1. Fe<sub>2</sub>Ca<sub>2</sub>N<sub>3</sub> (C2/m, monoclinic): HSE06 hybrid DFT theoretical least direct gap 1.59 eV
2. barium pyroarsenate (P-1, triclinic): PBE0 theoretical least direct gap 6.38 eV, theoretical band gap with spin-orbit coupling 6.36 eV, density 4.76 g/cm³, energy above competing phases -19 meV/atom
3. diarsenic pentasulfide (Fdd2, orthorhombic): HSE06 hybrid DFT theoretical least direct gap 3.12 eV, theoretical band gap with spin-orbit coupling 3.10 eV, density 2.25 g/cm³, energy above competing phases 34 meV/atom [measured: As2S5 (amorphous): optical gap 2.2 eV (optical absorption edge)]
4. SnBa<sub>2</sub>Se<sub>3</sub>F<sub>2</sub> (Pnma, orthorhombic): HSE06 hybrid DFT theoretical least direct gap 2.77 eV
5. Ga<sub>3</sub>InTe<sub>4</sub> (P6<sub>3</sub>mc, hexagonal): HSE06 hybrid DFT theoretical least direct gap 1.19 eV
6. MnMgTe<sub>2</sub> (I-42d, tetragonal): HSE06 hybrid DFT theoretical least direct gap 3.32 eV, theoretical band gap with spin-orbit coupling 3.10 eV
7. BaTi2O5 (C2): HSE06 hybrid DFT theoretical least direct gap 4.32 eV, density 5.11 g/cm³, energy above competing phases 18 meV/atom [measured: density 5.2 g/cm³ (monoclinic, single crystal)]
8. Y<sub>2</sub>O<sub>4</sub> (P-3m1, trigonal): HSE06 hybrid DFT theoretical least direct gap 5.07 eV
9. Ti<sub>4</sub>MgO<sub>9</sub> (C2/m, monoclinic): HSE06 hybrid DFT theoretical least direct gap 4.05 eV
10. MoTmO<sub>4</sub> (C2/c, monoclinic): HSE06 hybrid DFT (remark: 4f levels left out) theoretical least direct gap 1.55 eV
11. Hg2CdTe2S (Cmc21): HSE06+D3 theoretical least direct gap 0.75 eV, density 7.33 g/cm³, energy above competing phases 54 meV/atom
12. InPrTe<sub>2</sub> (R-3m, rhombohedral): HSE06 hybrid DFT (remark: 4f levels left out) theoretical least direct gap 1.14 eV
13. GaInAg<sub>2</sub>Se<sub>4</sub> (I-4, tetragonal): HSE06 hybrid DFT theoretical least direct gap 1.19 eV [measured: AgGa0.5In0.5Se2 (alloy, I-42d): band gap 1.4 eV (optical transmission edge)]
14. Y<sub>2</sub>Pb<sub>2</sub>O<sub>7</sub> (Fd-3m, cubic): HSE06 hybrid DFT theoretical least direct gap 2.32 eV
15. GaAlAsP (R3m): HSE06 hybrid DFT theoretical least direct gap 2.10 eV
16. cubic HfCaF<sub>6</sub>: HSE06 hybrid DFT theoretical least direct gap 9.53 eV, theoretical band gap with spin-orbit coupling 9.52 eV
17. Sb<sub>3</sub>AsTe<sub>6</sub> (R3m, rhombohedral): HSE06 hybrid DFT theoretical least direct gap 0.47 eV, theoretical band gap with spin-orbit coupling 0.09 eV
18. ScY<sub>3</sub>O<sub>6</sub> (R-3, rhombohedral): HSE06 hybrid DFT theoretical least direct gap 6.22 eV
19. Ag<sub>4</sub>BaTe<sub>3</sub> (Cmcm, orthorhombic): HSE06 hybrid DFT theoretical least direct gap 0.86 eV
20. La3CI5 (P-1): r²SCAN+rVV10 theoretical least direct gap 0.34 eV
21. LS2 (Pbcn, orthorhombic): HSE06 hybrid DFT theoretical least direct gap 7.39 eV, density 2.49 g/cm³, energy above competing phases 7 meV/atom [measured: Li2Si2O5 (phase not stated): density 2.45 g/cm³ (single crystal)]
22. Ca2AsI (R-3m): HSE06 hybrid DFT theoretical least direct gap 2.62 eV
23. V<sub>3</sub>KO<sub>7</sub> (Pmmn, orthorhombic): HSE06 hybrid DFT theoretical least direct gap 1.61 eV
24. zinc fluorogermanate (R-3, rhombohedral): HSE06 hybrid DFT theoretical least direct gap 7.31 eV, theoretical band gap with spin-orbit coupling 7.27 eV
25. CaWO4 (I41/a): HSE06 hybrid DFT theoretical least direct gap 5.69 eV, theoretical band gap with spin-orbit coupling 5.65 eV
26. CdSrSi<sub>2</sub>P<sub>4</sub> (I-4, tetragonal): r²SCANh theoretical least direct gap 1.17 eV, theoretical band gap with spin-orbit coupling 1.17 eV, density 3.59 g/cm³, energy above competing phases 100 meV/atom
27. CuMg2V2O8 (P21/c): HSE06 hybrid DFT theoretical least direct gap 3.78 eV
28. CuMg2InSe4 (Cm): HSE06 hybrid DFT theoretical least direct gap 1.04 eV, theoretical band gap with spin-orbit coupling 1.02 eV, density 4.39 g/cm³, energy above competing phases 28 meV/atom
29. Ag2InGaO4 (C2/m): HSE06 hybrid DFT theoretical least direct gap 2.23 eV
30. RbLiTe (P4/nmm): HSE06+D3 theoretical least direct gap 3.48 eV, density 4.13 g/cm³, energy above competing phases -75 meV/atom
31. Ge<sub>3</sub>As<sub>2</sub>P (C2/m, monoclinic): HSE06 hybrid DFT theoretical least direct gap 1.09 eV
32. SnGa<sub>2</sub>CaAs<sub>4</sub> (I-42m, tetragonal): HSEsol theoretical least direct gap 0.85 eV, theoretical band gap with spin-orbit coupling 0.75 eV, density 4.68 g/cm³, energy above competing phases 175 meV/atom